{"compound": "Rb3Ti3O20P5", "space_group": "Pca2_1", "method": "HSE06+D3", "calculated VBM–CBM gap [eV]": 4.5, "observed": "band gap = 3.54 eV (orthorhombic, UV-Vis diffuse reflectance)"}
{"compound": "kesterite SnZnCu2S4", "method": "LDA", "calculated smallest direct gap [eV]": 0.14}
{"compound": "MnPS3", "space_group": "C2/m", "method": "BLYP", "remark": "it relaxed far from the starting structure", "enthalpy of formation [eV/atom]": -0.4}
{"compound": "C15 ZrMo2", "space_group": "Fd-3m", "method": "optB88-vdW", "unit-cell parameter a [Å]": 7.599, "observed": "a = 7.58 Å"}
{"compound": "β-GeS2", "method": "r2SCAN0", "calculated smallest direct gap [eV]": 4.51}
{"compound": "β-GaS", "method": "HSE06", "calculated VBM–CBM gap [eV]": 2.9, "observed": "band gap = 2.58 eV (2H beta layered hexagonal, 300 K, optical absorption)"}
{"compound": "orthorhombic CaCl2", "space_group": "Pnnm", "method": "r²SCAN", "calculated smallest direct gap [eV]": 6.03, "observed": "band gap = 10.5 eV (single crystal, XPS and quantum yield)"}
{"compound": "Cd4As2I3", "space_group": "Pa-3", "method": "rVV10", "average volume per atom [Å^3/atom]": 32, "observed": "volume = 30.46 Å³/atom (diffraction)"}
{"compound": "ferroelectric LiNbO3", "space_group": "R3c", "system": "on the r2SCAN structure", "method": "r2SCAN with independent particles and G0W0's gap, where absorption reaches 1 per μm", "remark": "by direct transitions alone, 0.06 eV above the indirect gap", "calculated optical gap E_opt [eV]": 5.44, "observed": "optical gap = 3.7 eV (298 K)"}
{"compound": "GaTi2", "space_group": "P6_3/mmc", "method": "LAK", "average volume per atom [Å^3/atom]": 17, "observed": "volume = 16.15 Å³/atom (diffraction)"}
{"compound": "Na2Ti6O13", "space_group": "C2/m", "system": "on the r2SCAN structure", "method": "LAK", "calculated VBM–CBM gap [eV]": 3.6, "observed": "band gap = 3.5 eV (powder)"}
{"compound": "CdI2-type MgI2", "space_group": "P-3m1", "method": "r2SCANh", "unit-cell parameter a [Å]": 4.180, "c lattice constant [Å]": 7.175, "observed": "a = 4.15 Å (CdI2 type)"}
{"compound": "Tl6SeI4", "space_group": "P4/mnc", "system": "on the r2SCAN+rVV10 structure", "method": "LC-ωPBE", "calculated smallest direct gap [eV]": 5.77, "observed": "band gap = 1.86 eV (tetragonal, direct)"}
{"compound": "AlN", "method": "r2SCAN, harmonic", "highest phonon frequency as q → 0 including the nonanalytic term [cm⁻¹]": 924, "observed": "zone-centre LO phonon = 910 cm⁻¹ (wurtzite, E1, Raman scattering)"}
{"compound": "KAl3(SO4)2(OH)6", "space_group": "R-3m", "method": "PBE0", "calculated VBM–CBM gap [eV]": 8.5}
{"compound": "Tl3AsSe3", "space_group": "R3m", "method": "HSE06+D3", "enthalpy of formation [eV/atom]": -0.3}
{"compound": "NaBrO3", "space_group": "P213", "method": "r²SCAN", "static ε_r": 6, "observed": "static permittivity = 5.7 (298 K, constant stress, at 1 kHz)"}
{"compound": "Pb5S2I6", "space_group": "C2/m", "method": "PBE+D3", "average volume per atom [Å^3/atom]": 35, "observed": "volume = 35.26 Å³/atom (diffraction)"}
{"compound": "EuB6", "space_group": "Pm-3m", "method": "r2SCANh", "unit-cell parameter a [Å]": 4.161, "observed": "a = 4.185 Å (cubic hexaboride, diffraction)"}
{"compound": "Cr3Si", "space_group": "Pm-3n", "method": "optB86b-vdW", "average volume per atom [Å^3/atom]": 11, "observed": "volume = 11.81 Å³/atom (diffraction)"}
{"compound": "chalcopyrite CdGeP2", "space_group": "I-42d", "method": "B3LYP", "average volume per atom [Å^3/atom]": 24, "observed": "volume = 22.15 Å³/atom (diffraction)"}
{"compound": "CaFe2O4-type In2SrO4", "method": "GGA-PBEsol", "enthalpy of formation [eV/atom]": -2.1}
{"compound": "β-SrCN2", "method": "r²SCAN", "unit-cell parameter a [Å]": 3.979, "c lattice constant [Å]": 15.087, "observed": "a = 3.973, c = 15.028 Å (293 K, diffraction)"}
{"compound": "ZnCr2O4", "space_group": "Fd-3m", "method": "HSE06+D3", "enthalpy of formation [eV/atom]": -2.2, "observed": "formation enthalpy = -1550 kJ/mol (298 K, thermochemical tables)"}
{"compound": "δ′-Al3Li", "space_group": "Pm-3m", "method": "RPBE", "unit-cell parameter a [Å]": 4.056, "observed": "a = 4.01 Å (δ' (L1_2), precipitate in Al-Li alloys)"}
{"compound": "CdI2-type VCl2", "space_group": "P-3m1", "method": "vdW-DF2", "enthalpy of formation [eV/atom]": -1.5, "observed": "formation enthalpy = -462 kJ/mol, or -1.6 eV/atom"}
{"compound": "CuP2", "space_group": "P2_1/c", "method": "PBE0", "average volume per atom [Å^3/atom]": 16, "observed": "volume = 16.14 Å³/atom (diffraction)"}
{"compound": "rock-salt SnTe", "space_group": "Fm-3m", "method": "GGA-PBE", "bulk modulus [GPa]": 41, "observed": "bulk modulus = 45.7 GPa (cubic, single crystal, 80 K, from single-crystal elastic constants)"}
{"compound": "diamond-cubic Ge", "space_group": "Fd-3m", "method": "r2SCAN+D4", "C33 [GPa]": 129, "C44 [GPa]": 68.2, "C66 [GPa]": 68.2, "observed": "C44 = 67.7 GPa (diamond structure, 298 K)"}
{"compound": "AlTi3C2 MAX phase", "method": "PBE+D3", "G (polycrystalline average) [GPa]": 139, "E_iso [GPa]": 328, "Poisson's ratio of a randomly oriented polycrystal": 0.181, "C11 [GPa]": 378, "C12 [GPa]": 80.7, "C13 [GPa]": 76.8, "observed": "shear modulus = 124 GPa, Young's modulus = 300 GPa (312 MAX phase), Poisson's ratio = 0.2"}
{"compound": "SrFe2As2", "space_group": "I4/mmm", "method": "r2SCAN0", "remark": "in its own antiferromagnetic order", "total magnetic moment per atom [μB per atom]": 0.0}
{"compound": "ilmenite-type TiNiO3", "method": "RPBE", "unit-cell parameter a [Å]": 5.103, "c lattice constant [Å]": 14.032, "observed": "a = 5.03, c = 13.784 Å (295 K, powder X-ray diffraction)"}